First-principles data

1. YAgS2 (P2/m): rMS-RPBEl calculated band gap 2.26 eV
2. SrRhGa (P4/nmm): r2SCAN+SOC formation energy -0.70 eV/atom
3. C7Si (R3m): PBEsol formation energy 0.34 eV/atom
4. PdIn (P63/mmc): HSE06 formation energy -0.60 eV/atom; vs measured: PdIn (Pm-3m): formation enthalpy = -122.8 kJ/mol (powder, 320 K, liquid-tin solution calorimetry)